We ran PBE+D3(BJ) on Mo2 S7 Te1 V2 (#156) and found that its cell volume per atom is 18 Å³/atom.
As measured, unstrained ZnS (P63mc) has a volume of 19.81 Å³/atom (diffraction). We ran MACE-MPA-0 (machine-learned potential) on wurtzite ZnS (P63mc) (+1.2% biaxial strain in the (0001) plane) and found that its cell volume per atom is 21 Å³/atom.
When Mo1 O12 W3 (#38) (under uniaxial strain of -1.2% in the [010] direction) is calculated with GGA-PBE, the cell volume per atom is 14 Å³/atom.
In the lab, unstrained InN (P63mc) shows a volume of 15.39 Å³/atom (diffraction). We ran GFN1-xTB (tight binding) on InN (indium nitride) (+0.75% (10-10) biaxial strain) and found that its cell volume per atom is 18 Å³/atom.